orthorhombic intermetallic MnCo$_{3}$PtNi$_{3}$ (Pmm2) by DFT-PBEsol => lattice constant a 3.522 Å, lattice constant b 3.570 Å, lattice constant c 7.152 Å
hexagonal intermetallic Co$_{4}$PdNi (P-6m2) by DFT-PBEsol => lattice constant a 2.534 Å, lattice constant c 12.14 Å
La4MnOS6 (P63mc), N substituting for O, 1 in 4 by DFT-r2SCAN (remark: not the ground state) => lattice constant a 9.542 Å, lattice constant c 6.832 Å, mean distance from the doped site to its 4 nearest neighbours 2.336 Å, change in volume per atom 0.177 %
trigonal intermetallic AuCu$_{3}$Sn$_{2}$Bi$_{2}$ (P3m1) by DFT-r2SCAN => lattice constant a 4.319 Å, lattice constant c 10.44 Å, density 10.27 g/cm³, mean distance to the nearest neighbour 2.651 Å, shortest distance between two atoms 2.437 Å
monoclinic intermetallic V$_{9}$Mo$_{2}$ (C2/m) by DFT-r2SCAN => lattice constant a 12.45 Å, lattice constant b 4.294 Å, lattice constant c 6.477 Å, β of the conventional cell 119.9 °
orthorhombic intermetallic CaAg$_{2}$Sn (Pmmn), strontium atom occupying a calcium lattice site, 1 out of 8 by DFT-PBEsol => lattice constant a 4.863 Å, lattice constant b 6.630 Å, lattice constant c 5.356 Å, mean distance from the doped site to its 12 nearest neighbours 3.266 Å, change in volume per atom 2.127 %
rhombohedral intermetallic TiTaW$_{2}$Mo$_{4}$ (R-3m), niobium atom occupying a titanium lattice site, 16.7% Nb doping by DFT-r2SCAN => lattice constant a 4.485 Å, lattice constant c 43.94 Å, mean distance from the doped site to its 8 nearest neighbours 2.745 Å, change in volume per atom 0.290 %
orthorhombic calcium copper oxide (CaCu$_{2}$O$_{3}$) (Pmmn), bismuth atom occupying a copper lattice site, 1 out of 16 by DFT-r2SCAN => lattice constant a 4.127 Å, lattice constant b 10.23 Å, lattice constant c 3.563 Å, mean distance from the doped site to its 4 nearest neighbours 2.233 Å, change in volume per atom 2.663 %
cubic lithium cobalt silicide (LiCo$_{2}$Si) (Fm-3m) by DFT-PBEsol => lattice constant a 5.404 Å, density 6.436 g/cm³, mean distance to the nearest neighbour 2.340 Å, mean distance from Li to its 8 nearest neighbours 2.340 Å
PbCdZn6Se8 (P-42m) by DFT-r2SCAN => lattice constant a 5.872 Å, lattice constant c 11.75 Å
tetragonal ordered CdS$_{0.4}$Se$_{0.6}$ (I-4m2) by DFT-r2SCAN => lattice constant a 4.270 Å, lattice constant c 30.07 Å
monoclinic La$_{4}$GePTe$_{2}$ (P2/m), selenium atom occupying a phosphorus lattice site, 1 out of 4 by DFT-r2SCAN => lattice constant a 7.696 Å, lattice constant b 4.453 Å, lattice constant c 7.893 Å, mean distance from the doped site to its 6 nearest neighbours 3.129 Å, change in volume per atom 0.151 %
monoclinic IrP$_{2}$ (iridium diphosphide) (P2$_{1}$/c), nickel atom occupying an iridium lattice site, 1 out of 12 by DFT-r2SCAN => lattice constant a 5.764 Å, lattice constant b 5.782 Å, lattice constant c 5.851 Å, mean distance from the doped site to its 6 nearest neighbours 2.323 Å, change in volume per atom -0.521 %
triclinic vanadium gallium carbide (V$_{8}$GaC$_{4}$) (P-1) by DFT-r2SCAN => lattice constant a 2.862 Å, lattice constant b 7.014 Å, lattice constant c 7.565 Å
AgCuHgSiS4 (I-4), Cl substituting for S, 1 in 16 by DFT-r2SCAN => lattice constant a 5.708 Å, lattice constant c 10.41 Å, mean distance from the doped site to its 4 nearest neighbours 2.852 Å, change in volume per atom 2.493 %
tetragonal zirconium titanium niobium nitride (ZrTi$_{2}$Nb$_{2}$N$_{5}$) (I4mm), carbon atom occupying a nitrogen lattice site (next to 5 Ti and 1 Zr), 1 out of 25 by DFT-r2SCAN => lattice constant a 3.096 Å, lattice constant c 22.14 Å, mean distance from the doped site to its 6 nearest neighbours 2.134 Å, change in volume per atom 0.252 %
monoclinic ordered Hf$_{0.8}$Zr$_{0.2}$S$_{2}$ (C2/m), arsenic atom occupying a sulfur lattice site (site 1 of 5), 5% As doping by r²SCAN+D3(BJ) => lattice constant a 13.11 Å, lattice constant b 3.627 Å, lattice constant c 14.01 Å, mean distance from the doped site to its 3 nearest neighbours 2.678 Å, change in volume per atom -0.551 %
monoclinic ordered Hf$_{0.5}$Ti$_{0.5}$Ge$_{2}$ (C2/m), tantalum atom occupying a titanium lattice site, 1 out of 6 by DFT-r2SCAN => lattice constant a 9.607 Å, lattice constant b 3.180 Å, lattice constant c 7.169 Å, mean distance from the doped site to its 12 nearest neighbours 2.885 Å, change in volume per atom 0.115 %
monoclinic strontium copper platinum oxide (Sr$_{3}$CuPtO$_{6}$) (C2/c) by DFT-r2SCAN (remark: not the ground state) => lattice constant a 9.346 Å, lattice constant b 9.742 Å, lattice constant c 6.687 Å [measured: a = 9.31, b = 9.72, c = 6.68 Å (on the paper's own axes)]
orthorhombic PBr$_{5}$ (phosphorus(V) bromide) (Pbcm) by DFT-PBEsol => lattice constant a 5.870 Å, lattice constant b 17.63 Å, lattice constant c 8.402 Å [measured: a = 5.62, b = 16.91, c = 8.29 Å (diffraction, on the paper's own axes)]
rhombohedral rubidium potassium cadmium phosphide (Rb$_{2}$K$_{2}$CdP$_{2}$) (R-3m), barium atom occupying a rubidium lattice site, 1 out of 8 by DFT-r2SCAN => lattice constant a 5.839 Å, lattice constant c 27.12 Å, mean distance from the doped site to its 9 nearest neighbours 3.610 Å, change in volume per atom -0.501 %
TiMo2Al2 (P4/mbm) by DFT-r2SCAN => lattice constant a 6.754 Å, lattice constant c 3.390 Å, density 6.309 g/cm³, mean distance to the nearest neighbour 2.528 Å, shortest distance between two atoms 2.444 Å
orthorhombic intermetallic Ti$_{5}$In (Amm2) by DFT-r2SCAN => lattice constant a 4.792 Å, lattice constant b 2.971 Å, lattice constant c 15.14 Å, density 5.456 g/cm³, mean distance to the nearest neighbour 2.873 Å, mean distance from Ti to its 12 nearest neighbours 2.936 Å
cubic SrPo (strontium polonide) (Fm-3m) by DFT-r2SCAN => lattice constant a 6.857 Å [measured: a = 6.796 Å (NaCl type, 298 K)]